## TiMo5 in P2/m, (100) surface, 10.9 Å film
DFT-PBE results
remark: doubtful: it includes the strain energy of another functional's geometry
surface energy: 3.19 J/m2

## ordered SnSe0.5S1.5, neutral vacancy on the Se sublattice in a sheet, 36-site supercell, all Δμ = 0 relative to the elemental phases
DFT-PBE results
remark: doubtful: the cell's symmetry or starting geometry may have kept it from a lower structure
defect formation enthalpy ΔHf: 1.78 eV

## cubic K3Sb in Fm-3m, neutral K vacancy (next to 4 K and 4 Sb), 32-atom cell, K-rich
DFT-PBEsol results
remark: doubtful
defect formation enthalpy ΔHf: 0.56 eV

## WSiC2 in P3m1, (11-20) surface, 9.3 Å film
PET-OMAD-S (machine-learned potential) results
surface energy: 2.10 J/m2

## Ir2SbAsS2(0 0 1) surface in P2_1, 11.8 Å thick film
DFT-PBEsol results
mean nearest-neighbour (NN) spacing: 2.367 Å
vertical distance between the film's topmost and bottommost nuclei: 10.59 Å
minimum distance between any two atoms: 2.233 Å

## HfZrC2 in P4/mmm, (110) surface, 9.3 Å film
DFT-PBEsol results
density of states within about 0.2 eV of the Fermi energy: 0.184 states/eV per atom

## zincblende InAs, neutral vacancy on the As sublattice, 32 atoms/cell
DFT-PBEsol results
remark: doubtful
theoretical largest gap near EF: 0.348 eV
measured: undoped InAs (zinc blende, F-43m): band gap 0.42 eV

## B2 LiPd(1 1 0) surface, 6.2 Å thick film
DFT-PBEsol results
mean nearest-neighbour (NN) spacing: 2.497 Å
vertical distance between the film's topmost and bottommost nuclei: 4.568 Å
minimum distance between any two atoms: 2.433 Å

## NbSiC2(11-20) surface in R3m, 8.0 Å thick film
DFT-r2SCAN results
surface energy: 1.81 J/m2

## K6MnO4 in P6_3mc, substitutional Fe impurity at the Mn site, 1 out of 4
DFT-PBEsol results
remark: doubtful: the moment doesn't fit the electron count, so bands are partly filled on this k-mesh
net spin magnetic moment per cell: 19.11 μB
maximum local spin moment: 3.575 μB

## PbSnTe3 in R3m
DFT-PBE results
lowest optical-branch frequency at the BZ center (negative for an imaginary mode): 31.18 cm⁻¹

## ordered Ga0.2Al0.8P0.6As0.4(11-20) surface in R3m, 3.9 Å thick film
DFT-PBEsol results
conduction band minimum below the vacuum level: 3.81 eV

## TaVO5 in P21/m, (010) surface, 3.7 Å film
LDA+U results
remark: doubtful: it includes the strain energy of another functional's geometry
surface energy: 0.80 J/m2

## ordered In0.75Ga0.25Se0.75S0.25 in Pm
r2SCAN+D3(BJ) results
a-axis length: 6.780 Å
lattice parameter b: 3.913 Å
lattice parameter c: 8.562 Å
density: 5.176 g/cm^3
mean nearest-neighbour (NN) spacing: 2.521 Å
β angle of the conventional unit cell: 105.2 °

## Cs2TeSeO8 in I-4m2
MACE-MPA-0 (machine-learned potential) results
remark: doubtful: it relaxed to a cell whose proportions differ from the given one's by over 8%
largest normal-mode wavenumber at the simulation cell's Brillouin-zone center: 772.1 cm⁻¹

## ordered Mg0.6Zn0.4O(1 0 0) surface in C2/m, 12.8 Å thick film
DFT-PBE results
valence band maximum below the vacuum level: 3.80 eV